Calculated properties

| Compound | Space group | Method | Transverse speed of sound in a polycrystal [km/s] | Elastic Debye temperature [K] | experiment |
|---|---|---|---|---|---|
| GaN | P63/mmc | LDA | 3.861 | 575.2 | GaN (P63mc): transverse speed of sound = 4.44 km/s (from the single-crystal elastic constants); GaN (wurtzite, P63mc): Debye temperature = 600 K |
| Pb2SSe | Imma | PET-MAD-S 1.6 (machine-learned potential) | 1.785 | 194.9 | - |
| hexagonal-diamond Ge | P63/mmc | GFN1-xTB (tight binding) | 2.501 | 287.2 | Ge (cubic, Fd-3m): transverse speed of sound = 3.2 km/s; Ge (phase not stated): Debye temperature = 374 K (low-temperature value) |
| SnGeSi₄ | P3m1 | r²SCAN | 3.873 | 449.7 | - |